spinel CdAl2S4 (Fd-3m); MACE-MPA-0 (machine-learned potential); atomic volume 19.8 Å³ per atom; vs measured: CdAl2S4 (I-4): volume 22.82 Å³/atom (diffraction)
Ti2NbCN2 (Immm), (001) surface, 4.6 Å film; GGA-PBE (remark: doubtful: it includes the strain energy of another functional's geometry); surface energy 2.51 J/m^2
CdCaPCl (P-6m2); GGA-PBE; harmonic mean of the directional hole effective masses 0.083 m_0
Cs<sub>5</sub>Ca<sub>2</sub>As<sub>3</sub> (I4/mmm); GGA-PBE; crystallographic density D<sub>x</sub> 4.000 g/cc; mean distance to the closest neighbouring atom 3.504 angstrom; cell parameter a 5.524 angstrom; unit cell dimension c 26.38 angstrom; mean Cs–neighbor distance (11 nearest neighbors) 3.866 angstrom
In3Al2P3As2 (Cm); GGA-PBEsol; formation enthalpy -0.33 eV atom⁻¹
InGa<sub>3</sub>Se<sub>3</sub>S (P3m1), substitutional P on the Se site (P<sub>Se</sub>) (site 1 of 3), 1 in 12; PBE+D3(BJ); cell parameter a 3.806 angstrom; unit cell dimension c 15.79 angstrom; average nearest-neighbor distance at the 3-coordinate dopant site 2.331 angstrom; volumetric strain based on volume per atom -1.421 %
Al<sub>3</sub>BAs<sub>4</sub> (R3m), neutral As vacancy defect (Vac<sub>As</sub>) (site 4 of 4), 32-atom cell, from the pure elements; MACE-MPA-0+D3(BJ) (machine-learned potential); formation enthalpy 2.85 eV
rock-salt PbTe (Fm-3m), substitutional Ag on the Pb site (Ag<sub>Pb</sub>), 1 in 16; r²SCAN (remark: doubtful: it includes the strain energy of another functional's geometry); energy of substitution 1.55 eV